MoTiSeTe3 (C2/m), 2D sheet, 2-layer-thick film
functional: r2SCAN+rVV10
work function: 5.43 eV

Sn2Pd9Pt (P4/mmm), In(Sn) defect, 1 out of 4
functional: GGA-PBEsol
N(E) within ~0.4 eV of EF: 0.953 states/eV per atom

hcp aluminium
functional: r²SCAN
cell parameter a: 2.821 Å
c-axis lattice parameter: 4.635 Å

pyrite-type SnN2, H(i) (q = 0) defect, 24-atom simulation cell, Sn-rich chemical potentials
functional: r²SCAN
formation energy E_f: 2.82 eV

InPt2Sc (P4/mmm), (110) surface plane, 21.9 Å thick layer
functional: HSE06
work function: 4.32 eV

PdBr3 (C2/m), 2D sheet, 3-layer-thick film
functional: optB88-vdW
work function: 6.01 eV

NiSn6Bi (C2/m), (110) surface, 10.3 Å film
functional: HISS
N(E) within ~0.2 eV of EF: 0.352 states/eV per atom

Zn2RbCsP2 (P-3m1), (11-20) surface plane, 8.1 Å thick layer
functional: HLE16
calculated lowest direct bandgap: 2.013 eV

Sn4GeC3 (Cm)
functional: PET-OMAD-S (machine-learned potential)
formation energy per atom: 0.71 eV atom⁻¹

V4Ti3Zr3Si6 (Amm2), Va(Si) (q = 0) defect (next to 2 Si, 2 Ti, 4 V and 3 Zr), 32-atom supercell, referenced to the pure elements
functional: LDA
remark: doubtful: it includes the strain energy of another functional's geometry
formation energy E_f: 4.15 eV

MgCr2Te4 (Fd-3m), neutral Mg-on-Cr antisite, 28-atom cell
functional: HSE06
remark: doubtful: the moment doesn't fit the electron count, so bands are partly filled on this k-mesh
calculated maximum bandgap in the neighbourhood of the Fermi energy: 0.490 eV
calculated E_LUMO − E_HOMO: 0.000 eV
total spin magnetic moment of the cell: 20.5 μ_B
largest atomic spin magnetic moment: 3.354 μ_B

SiBi4Te7 (P-3m1), Pb(Bi) defect (site 1 of 2), 1 out of 16
functional: rVV10
calculated maximum bandgap in the neighbourhood of the Fermi energy: 0.355 eV
calculated E_LUMO − E_HOMO: 0.000 eV

RuCrTa6 (I4/mmm), Mn(Ru) defect, 1 out of 4
functional: r²SCAN
cell parameter a: 4.481 Å
c-axis lattice parameter: 13.16 Å
avg. dopant–NN distance (8 neighbors): 2.688 Å
relative change in mean atomic volume: -0.464 %

Ta2Y2C3 (P-1), v(C) (q = 0) defect (next to 3 Ta and 3 Y), 35-atom supercell, referenced to the pure elements
functional: r²SCAN
formation energy E_f: 2.53 eV

AuPd6Fe2 (Fmmm), (010) surface plane, 11.4 Å thick layer
functional: HSE06
remark: doubtful: the cells may be in different spin or electronic states, so their differences needn't come from the stated change
work function: 4.68 eV

AuPt2Ba6 (P-31m), (10-10) surface plane, 6.8 Å thick layer
functional: r2SCAN+rVV10+SOC
work function: 2.29 eV

Mg2Zn3Al2 (C2/m), (100) surface, 9.1 Å film
functional: r²SCAN
N(E) within ~0.2 eV of EF: 0.257 states/eV per atom

Co4Ni (Immm)
functional: GGA-PBEsol
formation energy per atom: 0.01 eV atom⁻¹

RhW (P4/mmm), (101) surface plane, 11.2 Å thick layer
functional: MVS
work function: 5.11 eV

CrNaF6 (R-3), substitutional vanadium on the chromium site, 1 out of 4
functional: r²SCAN
N(E) within ~0.4 eV of EF: 0.209 states/eV per atom
spin polarisation in the vicinity of the Fermi level: 99.91 %
total spin magnetic moment of the cell: 3 μ_B
largest atomic spin magnetic moment: 1.016 μ_B

potassium silver trifluoride (Pnma)
functional: r²SCAN
formation energy per atom: -2.05 eV atom⁻¹

SnBiSe3 (P21/m), (010) surface, 8.1 Å film
functional: r2SCAN+SOC
E_vac − E_VBM: 5.16 eV

Mo6W3Nb2 (C2/m), (110) surface plane, 8.8 Å thick layer
functional: PET-OMAD-S (machine-learned potential)
surface energy σ: 3.13 J/m^2

Pt8Ta (I4/mmm)
functional: PET-OMat-S (machine-learned potential)
modulus of rigidity (Hill average): 80.92 GPa
E_Hill: 218.8 GPa
elastic modulus C11: 369.8 GPa
elastic modulus C12: 153.4 GPa
elastic modulus C13: 212.9 GPa
elastic modulus C33: 317.1 GPa

GaZnAgSe3 (Cm), (010) surface plane, 10.0 Å thick layer
functional: HSE06
E_vac − E_CBM: 3.88 eV

Ag3AsSe4 (Pmn21), (100) surface plane, 15.9 Å thick layer
functional: LDA
E_vac − E_VBM: 5.25 eV

AlRhRuTi (F-43m), (110) surface plane, 10.6 Å thick layer
functional: HSE06
work function: 4.35 eV

PdFeSb4 (P21/c), (010) surface plane, 12.7 Å thick layer
functional: LDA
remark: doubtful: it includes the strain energy of another functional's geometry
surface energy σ: 0.75 J/m^2

ditantalum silicide (I4/mcm)
functional: r2SCAN+SOC
N(E) within ~0.4 eV of EF: 0.491 states/eV per atom

Zn5Cu6Ge (P2/m), (001) surface plane, 12.7 Å thick layer
functional: LDA
N(E) within ~0.2 eV of EF: 0.289 states/eV per atom

AlGaFe3 (R-3m), (10-11) surface plane, 8.3 Å thick layer
functional: GGA-PBEsol
surface energy σ: 2.08 J/m^2

SrBiO2Cl (P21/m), (010) surface, 4.2 Å film
functional: HSE06
calculated lowest direct bandgap: 4.226 eV
lab value: bulk SrBiO2Cl (Cmcm): band gap = 3.5 eV (powder)